## tetragonal Al3BN4 [P-42m], neutral missing aluminum atom (site 1 of 2), under +2.4% of biaxial strain in the (001) plane, 32-atom cell, from the pure elements
DFT (PBEsol) results
formation enthalpy: 8.08 eV

## rhombohedral AlGaInO6Sc [R3]
WC results
formation energy from the elements: -2.52 eV per atom

## rhombohedral ordered In0.5Al0.5Sb [R3m]
DFT (PBE) results
cell parameter a: 4.545 angstrom
c-axis length: 22.28 angstrom

## α-lithium iodate, nitrogen at the oxygen position, 16.7% N
HSE06@PBE results
remark: doubtful
calculated maximum gap around the Fermi energy: 1.691 eV
observed: undoped LiIO3 (P63): band gap 4.37 eV (room-temperature experimental gap)

## B1 rubidium fluoride
DFT (PBEsol) results
volume: 22.1 Å³ per atom
observed: volume 22.43 Å³/atom (diffraction)

## rhombohedral nickel oxide [R-3m], neutral oxygen self-interstitial, 28-atom cell
AM05 results
net spin magnetic moment per cell: 0.000 μB
largest local spin magnetic moment μ_spin: 1.141 μB

## (100)-oriented rutile-type silica surface, 6.3 Å film
DFT (PBE) results
mean NN distance: 1.739 angstrom
slab thickness between the outermost nuclei: 6.023 angstrom
shortest interatomic contact: 1.700 angstrom

## cubic GaMo6Sb [Pm-3], neutral antisite molybdenum on the gallium sublattice, 32-atom cell, from the pure elements
PET-OMat-S (machine-learned potential) results
formation enthalpy: 0.87 eV

## In2PAs [R3m], (11-20) surface, 8.6 Å film
DFT-LDA results
remark: doubtful: it includes the strain energy of another functional's geometry
E_surf: 0.70 J/m2

## trigonal Al2As3B [P3m1], germanium at the boron position (site 2 of 2), 1 in 6
DFT (PBEsol) results
substitution energy: -1.25 eV

## TiNbRu4Al2 [R-3m], (10-10) surface, 5.0 Å film
DFT (PBEsol) results
density of states N(E) averaged over approximately EF ± 0.2 eV: 0.773 states/eV per atom

## brucite H2MgO2 [P-3m1], neutral missing hydrogen atom, 45-atom cell
rVV10 results
net spin magnetic moment per cell: 1 μB
largest local spin magnetic moment μ_spin: 0.704 μB